Calculated properties

## calcite-type MnCO3
optB88-vdW, Reuss's bound, as under hydrostatic pressure results
bulk modulus B: 102 GPa
measured: bulk modulus 107 GPa (calcite structure, powder, 300 K, high-pressure energy-dispersive XRD)

## LaVO4 (P2_1/c, monoclinic)
MS2 results
unit-cell edge length a: 6.686 Å
b lattice parameter: 7.266 Å
unit cell dimension c: 8.359 Å
β: 125.49 °
measured: b = 7.276, c = 6.717 Å (monoclinic monazite, 300 K, P21/n setting, powder XRD, on the paper's own axes)

## m-ZrO2
r²SCANh, Reuss's bound, as under hydrostatic pressure results
bulk modulus B: 180 GPa
measured: bulk modulus 187 GPa (single crystal, average of single-crystal elastic constants from Brillouin scattering)

## Ni2MnGa (Fm-3m)
PBE0 results
total magnetic moment per atom: 1.5 μB/atom
measured: saturation moment per atom 1.04 μB

## α-MoO3 (Pnma)
r²SCAN0 results
unit-cell edge length a: 14.474 Å
b lattice parameter: 3.650 Å
unit cell dimension c: 3.903 Å
measured: a = 3.962, b = 13.86, c = 3.697 Å (alpha, orthorhombic layered, powder, Pbnm setting, diffraction, on the paper's own axes)

## C15 SmRh2
LAK results
average volume per atom: 19 Å³ per atom
measured: volume 17.86 Å³/atom (diffraction)

## Ti2CS (P6_3/mmc, hexagonal)
rVV10 results
shear modulus of a randomly oriented polycrystal: 127 GPa
orientation-averaged Young's modulus: 306 GPa
isotropic Poisson's ratio: 0.206
C11: 320 GPa
C12: 94.1 GPa
C13: 98.4 GPa
measured: shear modulus 128 GPa (hexagonal MAX phase, polycrystal, 298 K, sound velocities), Young's modulus 290 GPa (211 MAX phase), Poisson's ratio 0.16 (ultrasonic pulse-echo sound velocities)

## CdI2-type TiTe2
DFT (r2SCAN) results
unit-cell edge length a: 3.804 Å
unit cell dimension c: 6.898 Å
measured: a = 3.76 Å (hexagonal)

## MnP-type NiSi
r²SCAN+D4 results
formation energy from the elements: -0.5 eV per atom
measured: formation enthalpy -20.6 kcal/mol (298 K)

## Cs2SnI6 double perovskite
B3LYP results
average volume per atom: 52 Å³ per atom
measured: volume 43.67 Å³/atom (293 K, diffraction)

## FeGe(OH)6 (P1, triclinic)
DFT (PBE) results
remark: in the model cell's axes, which needn't be the real crystal's
C11: 145 GPa
C12: 35.9 GPa
C13: 37.9 GPa
C33: 153 GPa
C44: 37.3 GPa
C66: 39.6 GPa

## α-Gd
PBE+D3 results
average volume per atom: 31 Å³ per atom
measured: volume 33.05 Å³/atom (106 K, diffraction)